Simulation summary

Calculations on the (001) surface of tetragonal barium peroxide (10.4 Å thin film) with PBE yield a calculated electronic band gap of 2.47 eV.

Calculations on InGa$_{2}$P$_{3}$ (space group Imm2) with LDA yield a calculated electronic band gap of 1.14 eV.

With revPBE+D3(BJ), we obtain for Al$_{2}$InGa$_{3}$P$_{6}$ (space group Cm) (remark: doubtful: the cell isn't fully relaxed) a calculated electronic band gap of 1.63 eV.

With HSE06@PBE, we obtain for the (110) surface of GeSiO$_{4}$ (space group I4$_{1}$md) (6.5 Å thin film) a calculated electronic band gap of 4.73 eV.

Calculations on Bi$_{4}$AsTe$_{2}$Se$_{2}$Br (space group Cm) with HSE06 (remark: doubtful: the step to a band edge, which was taken from another method's bands, may not hold here) yield a calculated electronic band gap of 0.18 eV.

Calculations on Pd2Au3Ag (space group C2/m) with LDA yield a calculated electronic band gap of 0.00 eV.

With rev-vdW-DF2, we obtain for a sheet of SnGeSe2 (space group P21/m) (2 layers) a calculated electronic band gap of 0.66 eV.

Calculations on a sheet of 2H-NbS2 (space group P63/mmc) (1 layer) with LDA yield a calculated electronic band gap of 0.00 eV. Experiment gives bulk NbS2 (2H, P63/mmc) a band gap of 0 eV (a metal, no gap).

Calculations on the (11$\bar{2}$0) surface of Mg$_{2}$AsI (space group P3m1) (6.2 Å thin film) with PBEsol yield a calculated electronic band gap of 0.80 eV.

With r2SCAN+SOC, we obtain for TaNbN$_{2}$ (space group Cmc2$_{1}$) a calculated electronic band gap of 0.00 eV.

With PBE+D3(BJ), we obtain for Al$_{3}$PN$_{2}$ (space group Cmc2$_{1}$) a calculated electronic band gap of 2.57 eV.

Calculations on Ge$_{4}$SeS$_{3}$ (space group Pm) with HSE06 yield a calculated electronic band gap of 1.55 eV.

With HSE06@PBE, we obtain for a 2D slab of ZrSSe (space group P3m1) (thickness of 2 layers) a calculated electronic band gap of 1.38 eV. In the lab, ZrSSe (P-3m1) shows a band gap of 1.46 eV (single crystal, n-type, approximate).

Calculations on MgZn$_{3}$S$_{4}$ (space group Pmn2$_{1}$) with HSE06@PBE yield a calculated electronic band gap of 3.66 eV. In experiments on Zn0.75Mg0.25S (alloy, P63mc), the band gap is 3.95 eV (film, 300 K, optical transmission).

With r²SCAN, we obtain for the (100) surface of Sn$_{2}$SiGe$_{3}$ (space group Imm2) (d$_{slab}$ = 8.3 Å, hydrogen termination) a calculated electronic band gap of 0.70 eV.

Calculations on CoNi$_{2}$Si$_{6}$ (space group I4/mmm) with PBE yield a calculated electronic band gap of 0.00 eV.